{"compound": "PdZnAl6", "space_group": "Pmmm", "system": "-3% uniaxial strain along [100], other dimensions held", "method": "PET-MAD-S 1.6 (machine-learned potential)", "energy relative to the unstrained cell [meV/atom]": 6.380, "uniaxial stress, positive in tension [GPa]": -4.820}
{"compound": "copper gallium oxide", "space_group": "P-6m2", "method": "LDA", "density of states within about 0.2 eV of the Fermi level [states/eV per atom]": 0.378, "mean Fermi velocity [10⁵ m/s]": 3.430, "spin polarisation near the Fermi level [%]": -67.34, "largest spin moment on one atom [μB]": 0.255}
{"compound": "CoAl₅", "space_group": "R-3c", "method": "PBEsol", "density of states within about 0.4 eV of the Fermi level [states/eV per atom]": 0.563}
{"compound": "In3AlN4", "space_group": "Pc", "system": "+1% biaxial strain in the (001) plane", "method": "GFN1-xTB (tight binding)", "energy relative to the unstrained cell [meV/atom]": 1.402, "mean in-plane stress, positive in tension [GPa]": 1.377}
{"compound": "scandium nitride", "space_group": "P6₃/mmc", "system": "starting from the NiAs-type structure", "method": "PBEsol", "bulk modulus [GPa]": 199, "observed": "ScN (Fm-3m): bulk modulus = 221 GPa (powder, synchrotron XRD in a diamond anvil cell to 53.9 GPa)"}
{"compound": "Co", "space_group": "Fm-3m", "method": "MEAM (force field)", "energy relative to the hcp structure [meV/atom]": 3.62}
{"compound": "α-tin", "system": "ε_biax = +0.5% in the (111) plane", "method": "LDA", "volume [Å³/atom]": 34.2, "observed": "unstrained Sn (Fd-3m): volume = 34.19 Å³/atom (diffraction)"}
{"compound": "1T-platinum diselenide", "space_group": "P-3m1", "method": "rev-vdW-DF2", "energy of formation [eV/atom]": -0.36}